Calculated properties

formula & space group & system & lab value & theory & cell volume per atom [A^3/atom] \\
\hline
MnTe2 & Fd-3m & - & MnTe2 (Pa-3): volume 27.89 Å³/atom (diffraction) & PBE & 27.1 \\
AuRbSe$_{2}$ & P4/mbm & - & - & r²SCAN+rVV10 & 28.9 \\
KOs$_{2}$O$_{6}$H & Cc & - & - & r²SCAN+rVV10 & 13.4 \\
PbSiO$_{3}$ & P2$_{1}$2$_{1}$2$_{1}$ & - & PbSiO3 (P2/c): volume 14.93 Å³/atom (diffraction) & PBE & 16.7 \\
MoUC$_{2}$ & Pnma & - & volume 12.54 Å³/atom (diffraction) & r²SCAN & 12.7 \\
CdZn3S4 & P-43m & - & - & r²SCAN+rVV10 & 20.7 \\
Ba2CuO2(OH)2 & P21/m & - & - & r²SCAN & 15.0 \\
Zn$_{2}$Ni$_{3}$NbSb$_{3}$ & Imm2 & - & - & PBE & 17.9 \\
GdRh$_{3}$Se & Pm$\bar{3}$m & - & - & r²SCAN & 19.3 \\
Al$_{6}$Pd$_{3}$Ce & P6/mmm & - & - & PBE & 17.4 \\
VLi$_{3}$O$_{4}$ & I$\bar{4}$2m & - & VLi3O4 (Pmn21): volume 10.65 Å³/atom (diffraction) & PBEsol & 10.5 \\
Ta$_{2}$CS$_{2}$ & R$\bar{3}$m & - & - & HSE06+D3 & 14.8 \\
Sc$_{2}$Be$_{3}$F$_{12}$ & P2$_{1}$3 & - & - & PBE0 & 15.5 \\
CrTiB$_{2}$ & Amm2 & - & - & r²SCAN & 9.2 \\
MnNiZnO$_{4}$ & Imma & - & - & r²SCAN & 10.1 \\
Ca6MgPd2 & Immm & no spin & - & r²SCAN & 30.6 \\